[DFT-HSE06] N3 Na1 Si2 (space group Cmc21, no. 36): cell volume per atom = 10.5 Å³/atom [experiment: volume = 10.59 Å³/atom (293 K, diffraction)]
[r2SCAN+rVV10] Bi1 F1 O6 P2 (space group P-1, no. 2): formation energy from the elements = -2.27 eV per atom
[DFT-r2SCAN] BaAu2O2 (space group I41/amd), (101) surface: surface energy γ = 0.77 J/m²
[DFT-r2SCAN] Ag1 Ge1 Ru2 (space group P-1, no. 2): total magnetic moment per atom = 0.00 μ_B/atom
[r2SCAN+rVV10] NiAs-type VTe: shear modulus = 46 GPa, tensile modulus = 113 GPa
[r2SCAN+rVV10] Cs1 F1 Mo1 O3 (space group I-42m, no. 121): total magnetic moment per atom = 0.00 μ_B/atom
[DFT-HSE06] Sr2Sc2O5 (space group C2/m): theoretical Eg^dir = 5.29 eV
[DFT-r2SCAN] Ge2 O5 W1 (space group P21/c, no. 14): formation energy from the elements = -1.58 eV per atom
[r2SCAN+rVV10] KMnSb (space group P4/nmm): cell volume per atom = 28.9 Å³/atom [experiment: volume = 29.00 Å³/atom (diffraction)]
[r2SCAN+U] Fe1 O3 Sc1 (space group P63/mmc, no. 194): stabilization energy of the most stable spin configuration found, collinear or not, relative to the trial's own configuration = 15.0 meV per magnetic atom, energy gain of noncollinear order at fixed geometry = 19.8 meV per magnetic atom, angle between the nearest non-collinear spins = 120 °, noncollinear stabilization energy relative to the most stable collinear configuration = 15.0 meV per magnetic atom, noncoplanar energy gain ΔE vs. the lowest collinear or coplanar spin arrangement = 0.0 meV per magnetic atom, stabilization energy of the lowest collinear or noncollinear state relative to the ferromagnet = 232 meV per magnetic atom
[DFT-r2SCAN] BaCu3PSe5 (space group P1): cell volume per atom = 24.1 Å³/atom
[DFT-r2SCAN] O15 Sr4 Tc5 (space group R-3m, no. 166): formation energy from the elements = -2.27 eV per atom
[DFT-r2SCAN] HfGe2N4 (space group Pbam): theoretical Eg^dir = 1.96 eV
[r2SCAN+U] O4 Si1 V2 (space group Fddd, no. 70): shear modulus = 79 GPa, tensile modulus = 201 GPa
[r2SCAN+U+rVV10] CoMoOF5 (space group P1): theoretical Eg = 2.55 eV
[DFT-r2SCAN] Hf1 Zn3 (space group R-3m, no. 166): theoretical Eg = 0.00 eV
[r2SCAN+rVV10] Cu1 F8 W1 (space group P-1, no. 2): formation energy from the elements = -2.53 eV per atom
[DFT-r2SCAN] Ti2RuSi (space group Fm-3m): density = 6.41 g/cm3, energy above the convex hull of competing phases = 362 meV/atom, cohesive energy (E_coh) = 5.57 eV per atom, DOS at EF = 1.21 per eV per atom
[r2SCAN+U] O6 Sc1 Ti3 (space group C2/c, no. 15): largest local moment = 0.71 μB, magnetization = 0.00 T, energy advantage of parallel spin alignment over the best alternative arrangement = -3 meV per magnetic atom
[constrained RPA (on r2SCAN's bands without spin)] CaAgF4 (space group I4/mcm), bands: r2scan: on-site Coulomb repulsion U in the frontier d bands from constrained RPA = 4.9 eV, U/W (cRPA, frontier d bands) = 10.59, energy cost of moving an electron between two ions divided by the hopping broadening of its orbitals = 12.76
[DFT-r2SCAN] Co8 K1 S8 Tl3(001) surface (space group P4/mmm, no. 123): surface energy γ = 0.20 J/m²
[DFT-r2SCAN] C1 Cr2 Mg1 (space group P-3m1, no. 164): total magnetic moment per atom = 0.00 μ_B/atom
[G0W0@HSE06 with spin-orbit coupling] Au1 Ca1 Sb1 (space group P63mc, no. 186): signed inversion gap at the G0W0 level (negative when bands are inverted) = -0.61 eV, G₀W₀ margin of the topological class = 0.61 eV, lasting inversion energy from one-shot GW = -0.61 eV
[DFT-r2SCAN] Mg1 O6 Sm2 Sn1 (space group P21/c, no. 14): cell volume per atom = 12.4 Å³/atom